DFT results

## diamond cubic Si (Fd-3m)
GFN1-xTB (tight binding) results
shear modulus (Hill average): 47.11 GPa
Young's modulus (Hill average): 119.1 GPa
elastic constant C11: 129.4 GPa
elastic constant C12: 61.31 GPa
elastic constant C44: 58.54 GPa
lab value: shear modulus 65 GPa, Young's modulus 161 GPa (polycrystal, polysilicon), C11 165.7 GPa (single crystal, 298 K, adiabatic), C12 63.94 GPa (cubic, single crystal, 298 K), C44 79.51 GPa (298 K)

## IrO2, sheet, double layer, interlayer rotation 180°, O–O eclipsed across the interface
r²SCAN+rVV10 results
work function: 6.74 eV